Computed values

| compound | symmetry | case | method | remark | result | experiment |
|---|---|---|---|---|---|---|
| Cd4S3Se3Zn2 | P3m1 | - | HSE06@PBE | - | calculated min. direct gap 1.625 eV | - |
| anhydrite (CaSO4) | Cmcm | - | r²SCAN | - | lowest zone-centre optic mode frequency (negative when imaginary) 60.62 cm⁻¹ | - |
| GeSn | I-4m2 | 6 GPa | GGA-PBEsol | - | ΔV/V -7.213 % | - |
| cubic perovskite CsCaCl3 | Pm-3m | -1.5% biaxial strain in the (110) plane | GGA-PBE | - | calculated E_gap 5.4 eV | - |
| Pt4Tl2Bi3Cl3 | - | sheet | GGA-PBE | doubtful | electron affinity 3.7 eV | - |
| GaSb | Cmcm | at 2 GPa | GGA-PBEsol | - | average DOS within approximately ±0.2 eV of the Fermi level 0.344 states/eV per atom; average Fermi velocity 10.52 10⁵ m/s; ΔH relative to R-3m -163.1 meV/atom | - |
| Cr7Si6Ti3 | P-62m | - | GGA-PBE | - | a-axis lattice constant 7.108 Å; unit-cell edge length c 4.740 Å | - |
| Co5F5NaO3 | Cm | - | SevenNet-0 (machine-learned potential) | not the ground state; without LO-TO splitting | highest phonon wavenumber at q = 0 (without LO–TO splitting) 513 cm⁻¹ | - |
| Ag2BrCl4Li3 | R3m | - | MACE-MPA-0 (machine-learned potential) | - | elastic stiffness c44 4.28 GPa | - |
| Ti3MoN2 | Imm2 | -1.5% uniaxial strain along [010] | PET-OMAD-S (machine-learned potential) | - | average volume per atom 12 A^3/atom | - |
| H2RbTl | P4/mmm | - | GGA-PBEsol | doubtful | Hill-averaged shear modulus GH 11.90 GPa; isotropic Young's modulus in the Voigt–Reuss–Hill (VRH) scheme 29.92 GPa; elastic stiffness c11 54.81 GPa; elastic stiffness c12 3.02 GPa; elastic stiffness c13 0.44 GPa; elastic stiffness c33 68.29 GPa | - |
| WNbMo2 | Fm-3m | - | GGA-PBE | - | average volume per atom 16 A^3/atom | - |
| C4MoTa2V | C2/m | biaxial ε∥ = +1%, (001) plane | r²SCAN | - | d_max from C to its first coordination shell 2.229 Å; lattice strain Δd/d0 of the (001) planes -0.593 % | - |
| cubic strontium titanate | Pm-3m | - | GGA-PBEsol | - | electron effective mass 0.54 m₀ | electron mass = 1.5 mₑ (a cyclotron mass, at a low temperature, by quantum oscillations, on electron-doped single crystals) |
| alpha-gallium phosphate | - | -1.5% uniaxial deformation along [11-20], cell otherwise fixed | GGA-PBE | - | electron effective mass 0.52 m₀ | - |
| DyNi4Sn | P6/mmm | - | GGA-PBE | - | a-axis lattice constant 8.896 Å; unit-cell edge length c 4.051 Å | - |
| AlBGa2N4 | Cm | 4.5 GPa | HSE | - | calculated min. direct gap 3.031 eV | - |
| HfMoO8V2 | P2 | - | r²SCAN | - | average DOS within approximately ±0.4 eV of the Fermi level 0.510 states/eV per atom; spin polarisation of the electronic states near the Fermi level 98.94 %; largest local magnetic moment (spin contribution) 1.346 Bohr magnetons | - |
| GaInN3Sc | P3m1 | +1.5% strain applied along the [1-100] axis | GGA-PBE | - | a-axis lattice constant 3.462 Å; unit-cell edge length c 8.331 Å; crystallographic density Dx 5.270 g/cm³; average nearest-neighbour interatomic distance 2.050 Å; minimum distance from In to its nearest neighbors 2.141 Å; d_max from In to its first coordination shell 2.194 Å | - |
| matlockite-type CaClF | - | - | GGA-PBE | without LO-TO splitting | highest phonon wavenumber at q = 0 (without LO–TO splitting) 329 cm⁻¹ | - |
| beta-tin | - | biaxial ε∥ = -1%, (001) plane | GFN1-xTB (tight binding) | - | average volume per atom 22 A^3/atom | unstrained Sn (I41/amd): volume = 27.06 Å³/atom (298 K, diffraction) |
| Ga3As2Sb | Pm | - | MACE-MPA-0+D3(BJ) (machine-learned potential) | - | θD from the mean sound velocity 266.7 K | - |
| Mn2SeTe | C222 | +1% uniaxial strain along [001] | GGA-PBEsol | - | average volume per atom 26 A^3/atom | - |
| Pb2SSe | P2_1/m | +2.4% uniaxial deformation along [001], cell otherwise fixed | MACE-MPA-0 (machine-learned potential) | - | E_strain 3.368 meV/atom; uniaxial stress (+ tensile, − compressive) 1.550 GPa | - |